DFT results

ZnTe (space group F-43m) was studied in PBEsol+D3, where its electron effective mass equals 0.07 m_e. In experiments on it, the electron mass is 0.12 m_e (cubic (Td), single crystal).

AlTaAs (space group C2) was studied in DFT-PBEsol, where its volume equals 16.0 Å³/atom.

SnSi3Ge4 (space group P-43m) (-1.5% biaxial strain in the (111) plane) was studied in GFN1-xTB (tight binding), where its volume equals 23.6 Å³/atom.

Within DFT-PBEsol, InAgRb2Br6 (space group Fm-3m) (biaxially strained by -2.4% in the (001) plane) is found to have an energy relative to the unstrained cell of 6.983 meV/atom and a mean in-plane stress, positive in tension of -1.556 GPa.

Within DFT-PBEsol, YGdO3 (space group P3m1) (+1% uniaxial strain along [1-100]) is found to have a magnetic moment of 1.40 μB/atom.

GeSi2O6 (space group C2) (+2.4% uniaxial strain along [001], other dimensions held) was studied in DFT-PBE (remark: doubtful), where its hole mass (harmonic mean over directions) equals 3.588 m_e.

Within DFT-PBEsol, AlGa2As3 (space group Imm2) (biaxially strained by +1% in the (001) plane) is found to have a hole mass (harmonic mean over directions) of 0.118 m_e, an energy relative to the unstrained cell of 1.456 meV/atom and a mean in-plane stress, positive in tension of 1.079 GPa.

K3NaCo2F8 (space group P-3m1) was studied in PBE+U, where its formation energy equals -2.69 eV/atom.

YGaN2 (space group P4/mmm) was studied in PW91 (remark: doubtful: the average over energy may be far from the value at the Fermi level itself, and can even change the other way), where its density of states within about 0.2 eV of the Fermi level equals 0.143 states/eV per atom.

Within MACE-MPA-0 (machine-learned potential), AgMo (space group Cmmm) ((001) in-plane biaxial strain of +1.6%, no out-of-plane cell relaxation) is found to have an energy relative to the unstrained cell of 12.68 meV/atom and a mean in-plane stress, positive in tension of 7.304 GPa.

HfZr3S8 (space group P1) was studied in HSE06@PBE, where its calculated smallest direct gap equals 2.082 eV.

Within rev-vdW-DF2, MgGeTe3 (space group Pm) (biaxially strained by +2.4% in the (001) plane) is found to have an energy relative to the unstrained cell of 5.076 meV/atom and a mean in-plane stress, positive in tension of 1.092 GPa.

Within PET-OMat-S (machine-learned potential), PtHg4 (space group Im-3m) is found to have a volume of 25.9 Å³/atom. In the lab, PtHg4 (Im-3m) shows a volume of 23.83 Å³/atom (diffraction).

Within DFT-PBE, V2CuGe4 (space group Cmcm) is found to have a magnetic moment of 0.00 μB/atom.

Within MACE-MPA-0 (machine-learned potential), YPdSn (space group F-43m) is found to have a lowest optical phonon at the zone centre (negative if imaginary) of 98.05 cm⁻¹.

Within SevenNet-0 (machine-learned potential), Cu2CdMgO4 (space group P3m1) is found to have a volume of 12.6 Å³/atom.

Within PET-MAD-S 1.6 (machine-learned potential), Ga2YN3 (space group P-3m1) is found to have a lowest optical phonon at the zone centre (negative if imaginary) of -115.2 cm⁻¹.

Within DFT-PBEsol, SnTiHfSiO8 (space group I-4m2) (under 16 GPa pressure) (remark: doubtful) is found to have an electron effective mass of 1.92 m_e.

Ti2NbTa3C6 (space group C2) was studied in DFT-r2SCAN, where its density of states within about 0.4 eV of the Fermi level equals 0.297 states/eV per atom.

Within PET-OMAD-S (machine-learned potential), Ga2BaLi2 (space group I4/mmm) is found to have a lowest optical phonon at the zone centre (negative if imaginary) of 69.90 cm⁻¹.

TaZr5C4 (space group P3m1) was studied in DFT-PBE, where its density of states within about 0.2 eV of the Fermi level equals 0.540 states/eV per atom.

Within DFT-PBEsol, Li4BaN2 (space group I41/amd) (+1% biaxial strain in the (110) plane) is found to have an electron effective mass of 0.29 m_e.

A sheet of HfTiS4 was studied in DFT-HSE06, where its electron affinity equals 5.37 eV.

BiPb3Co (space group P4_2/mnm) was studied in DFT-PBE, where its largest spin moment on one atom equals 1.060 μB.